DFT results

The (11-20) surface of 2H-CuGaO2 (space group P63/mmc) (4.5 Å film) was studied in PBE+D3(BJ), where its electron affinity equals 4.11 eV.
The Li_i (q = 0) defect in MgZnO2 (space group R-3m) (28-atom cell, from the pure elements) was studied in PBE+D3 (remark: doubtful: it includes the strain energy of another functional's geometry), where its defect formation enthalpy ΔH_f equals 2.41 eV.
Within DFT-PBEsol, the Hg_Ag defect in CaAgPO4 (space group Cmcm) (1 in 4) is found to have a lattice constant a of 5.610 angstrom, a unit cell dimension b of 9.184 angstrom, a unit-cell edge length c of 7.030 angstrom, a mean dopant-site bond length (CN = 4) of 2.565 angstrom and an atomic volume change ΔΩ/Ω_0 of 1.959 %.
Within MACE-MPA-0 (machine-learned potential), Cd substituting for Al (next to 4 Cu and 4 Ir) in IrCoCuAl3 (space group P4mm) (1 in 12) is found to have a substitution energy of 1.66 eV.
Within HSEsol, Hf3TiS5Se3 (space group P3m1) is found to have a calculated max. energy gap near E_F of 0.724 eV and a calculated occupied-unoccupied gap of 0.724 eV.
Within revPBE, a (0001) film of Al (about 12 Å thick, with In for the outermost Al) is found to have a N(E) within ~0.2 eV of E_F of 0.466 states/eV per atom.
The Hf_W defect (site 1 of 2) in W3MoSi8 (space group P2/m) (1 in 6) was studied in DFT-PBEsol, where its substitution energy equals 0.43 eV.
When BaO (Fm-3m) is measured, the band gap is 4.0 eV (rocksalt). Within PBE+D4, rock-salt BaO (space group Fm-3m) is found to have a calculated VBM–CBM gap of 2.11 eV.
A nanosheet of Bi4Sb2Te9 was studied in DFT-HSE06, where its electron affinity equals 4.23 eV.
Within HSE06@PBE, a sheet of InGaSe2 (space group P63mc) (2 layers) (remark: doubtful) is found to have an ionization energy of 5.78 eV.
Within r²SCAN+rVV10, GeO (space group P4/nmm) is found to have a calculated VBM–CBM gap of 1.01 eV.
the MgNi2AgGe2(100) surface (space group Pmn2_1) (6.1 Å film) was studied in DFT-PBE, where its N(E) within ~0.2 eV of E_F equals 0.543 states/eV per atom.
The Br_i (q = 0) defect in vacancy-ordered double perovskite Rb2TeBr6 (36-atom cell, from the pure elements) was studied in SevenNet-l3i5 (machine-learned potential), where its defect formation enthalpy ΔH_f equals 0.97 eV.
the Be3Ni(100) surface (space group I4/mmm) (4.7 Å film) was studied in DFT-r2SCAN, where its N(E) within ~0.2 eV of E_F equals 0.354 states/eV per atom.
Experimentally, FeAs2 (Pnnm) has a = 5.3, b = 5.984, c = 2.882 Å (diffraction, on the paper's own axes). Within DFT-PBEsol, FeAs2 (space group Pnnm) is found to have a lattice constant a of 5.243 angstrom, a unit cell dimension b of 5.907 angstrom and a unit-cell edge length c of 2.840 angstrom.
The Hf_Ti (q = 0) defect in HfTiN (space group Pmn2_1) (24-atom cell, from the pure elements) was studied in DFT-PBE, where its defect formation enthalpy ΔH_f equals 0.20 eV.
Measurements on In0.5Ga0.5N (alloy, wurtzite, P63mc) find a band gap of 1.75 eV (film, 295 K, optical absorption). InGaN2 (space group I-42d) was studied in DFT-PBEsol, where its calculated max. energy gap near E_F equals 0.418 eV and its calculated occupied-unoccupied gap equals 0.418 eV.
Within DFT-PBE, the In_Ga (q = 0) defect (site 2 of 2) in InGa2As3 (space group P3m1) (24-atom cell, from the pure elements) (remark: doubtful) is found to have a defect formation enthalpy ΔH_f of 0.21 eV.
A neutral Mg vacancy (site 6 of 6) in Mg6SbAs3 (space group Cm) (30-atom cell) was studied in DFT-PBE, where its calculated max. energy gap near E_F equals 0.729 eV and its calculated occupied-unoccupied gap equals 0.000 eV.
MnFe2Ni3 (space group P2/m) was studied in PET-OMat-S (machine-learned potential), where its volume equals 11.4 A^3/atom.
Within DFT-PBE, Zn4SnGe3O12 (space group Cm) is found to have a calculated VBM–CBM gap of 1.98 eV.
Within DFT-PBEsol, Cu2InGaSe4 (space group I-42m) is found to have a bulk elastic modulus of 67 GPa.
The V_Ru (q = 0) defect in Heusler TiRu2Al (32-atom cell) was studied in DFT (LDA) (remark: doubtful), where its N(E) within ~0.4 eV of E_F equals 0.695 states/eV per atom.
Within rev-vdW-DF2, the Si_P defect in Nb2AsP (space group Imm2) (11.1% Si) is found to have a N(E) within ~0.4 eV of E_F of 0.343 states/eV per atom.